* lanthanum orthoniobate (P2/c): DFT (r2SCAN) average volume per atom 13.8 Å³ per atom [expt.: LaNbO4 (C2/c): volume = 13.95 Å³/atom (diffraction)]
* Ba1 O3 Sb1 (C2/m): DFT (r2SCAN) average volume per atom 15.2 Å³ per atom
* TaW2Co12 (I4/m): DFT (PBEsol) average volume per atom 11.2 Å³ per atom
* Cs4CdFeF8 (Cmmm): DFT (r2SCAN) average volume per atom 20.2 Å³ per atom
* Ba1 Sn1 Sr1 Te3 (C2): DFT (PBEsol) average volume per atom 37.1 Å³ per atom
* AuSnAs (P3m1): DFT (PBEsol) average volume per atom 21.4 Å³ per atom
* scandium monoantimonide (P6_3/mmc): DFT (r2SCAN) average volume per atom 25.7 Å³ per atom [expt.: ScSb (Fm-3m): volume = 25.05 Å³/atom (diffraction)]
* Ge1 O4 Si1 (Cmmm): DFT (PBEsol) average volume per atom 8.6 Å³ per atom
* Se1 Te1 Zn2 (I-42d): r2SCAN+rVV10 average volume per atom 25.1 Å³ per atom
* Cu2CdSiS2Te2 (Fmm2): hybrid DFT (HSE06) average volume per atom 23.6 Å³ per atom
* caesium dichlorobromide (P6_3/mmc): hybrid DFT (HSE06) average volume per atom 52.0 Å³ per atom
* AlB2-type vanadium diboride: SevenNet-0 (machine-learned potential) average volume per atom 7.9 Å³ per atom [expt.: volume = 7.93 Å³/atom (295 K, diffraction)]
* Ge1 Ir4 Si1 (Pmn2_1): MACE-MPA-0 (machine-learned potential) average volume per atom 14.0 Å³ per atom
* Pd1 V1 (P4/mmm): MEAM (force field) average volume per atom 14.4 Å³ per atom
* Hf1 Ni6 Si6 (P6/mmm): DFT (r2SCAN) average volume per atom 12.0 Å³ per atom
* RbSe3 (P-1): hybrid DFT (HSE06) average volume per atom 35.2 Å³ per atom
* Cu5 Mg4 Zn1 (P4/mmm): DFT (r2SCAN) average volume per atom 14.6 Å³ per atom
* As1 Bi3 Cl4 Te4 (Cm): HSE06+D3 average volume per atom 32.4 Å³ per atom
* Fe1 La1 Si1 (P4/nmm): PBEsol+U average volume per atom 19.2 Å³ per atom
* Hf1 Ir3 Ru3 Sc3 Zr2 (Imm2): MS-B86bl average volume per atom 16.9 Å³ per atom
* Ni1 Pt1 Ta1 (Pmmn): DFT (PBEsol) average volume per atom 14.3 Å³ per atom
* Al1 Mo1 V2 (Ama2): DFT (PBEsol) average volume per atom 13.9 Å³ per atom
* C2 Nb1 W1 (Imm2): DFT (r2SCAN) average volume per atom 11.0 Å³ per atom
* monoclinic Y2O3 (C2/m): DFT (r2SCAN) average volume per atom 13.8 Å³ per atom [expt.: Y2O3 (Ia-3): volume = 15.07 Å³/atom (298 K, diffraction)]
* Sc2CoP (Amm2): r2SCAN+rVV10 average volume per atom 16.3 Å³ per atom
* silver gallium ditelluride (P2_1/c): DFT (r2SCAN) average volume per atom 30.1 Å³ per atom [expt.: AgGaTe2 (I-42d): volume = 29.51 Å³/atom (diffraction)]
* Ca2 O4 Pt1 (Pbam): MACE-MPA-0+D3(BJ) (machine-learned potential) average volume per atom 12.5 Å³ per atom
* As3 In4 P1 (Cm): SevenNet-0 (machine-learned potential) average volume per atom 28.7 Å³ per atom
* Pd1 Pt1 Ta6 (Pm-3): mBEEF average volume per atom 16.7 Å³ per atom
* As1 Ba4 Cu4 P2 Sb1 (Imm2): PET-MAD-S 1.6 (machine-learned potential) average volume per atom 25.3 Å³ per atom
* Sr8Ca (I4/mmm): PET-OMat-S (machine-learned potential) average volume per atom 53.3 Å³ per atom
* Mg1 S4 Se1 Zn4 (Imm2): MACE-MPA-0 (machine-learned potential) average volume per atom 21.5 Å³ per atom